Calculated properties

compound, space group, system, theory, V/N [Å3/atom], measured
NaCl-type thorium mononitride, -, -, r2SCANh, 17.2, volume 17.01 Å³/atom (diffraction)
Cu2Al3, P-3m1, -, DFT (r2SCAN), 14.5, -
Ba3HgSn2, Pmn21, -, r2SCAN+rVV10, 38.5, -
LaN2, "P4_2/mnm, tetragonal", -, DFT (PBE), 15.7, -
CsYSiS4, "P2_12_12_1, orthorhombic", -, HSEsol, 26.3, -
AgSeO4, "C2/c, monoclinic", -, DFT (r2SCAN), 13.5, -
Ni7Ti2O11, "C2/m, monoclinic", -, DFT (r2SCAN), 9.8, -
wurtzite manganese monoxide, -, -, r2SCAN+U, 13.3, volume 13.26 Å³/atom (diffraction)
SrRuVO5, "C2/c, monoclinic", -, DFT (r2SCAN), 13.1, -
LiMn2CuP2, P-4m2, -, DFT (r2SCAN), 15.1, -
CrTiSiO5, "C2/c, monoclinic", -, r2SCAN+U, 11.2, -
Sc3Pt3BeSi2, P-62m, -, DFT (r2SCAN), 15.7, -
GdLu2ScAl4, P4/mmm, -, DFT (r2SCAN), 21.4, -
KMnO4, Pnma, -, DFT (r2SCAN), 15.6, volume 16.20 Å³/atom (diffraction)
Lu6NiGa2, Immm, -, DFT (r2SCAN), 23.4, -
Na2GeO2Te, Cmc21, -, DFT (r2SCAN), 19.7, -
Y3Sc2Si3, "P6_3/mcm, hexagonal", -, DFT (PBE), 22.5, -
Ir2B3, "P6_3/mmc, hexagonal", no spin, DFT (r2SCAN), 10.2, -
ThUOs6B2, "Fm-3m, cubic", -, DFT (r2SCAN), 15.1, -
LiBF4 (lithium fluoroborate), "Cc, monoclinic", -, DFT (r2SCAN), 14.9, "LiBF4 (P3121): volume 12.67 Å³/atom (200 K, diffraction)"
KMnNi2P2, P-3m1, -, DFT (r2SCAN), 16.7, -
SrLu2O4 (strontium lutetium oxide), "Fd-3m, cubic", -, hybrid DFT (HSE06), 15.9, -
K7Ni4S2F7, "Cmmm, orthorhombic", -, DFT (r2SCAN), 18.4, -
Zr2WNi9, P-4m2, -, DFT (r2SCAN), 12.6, -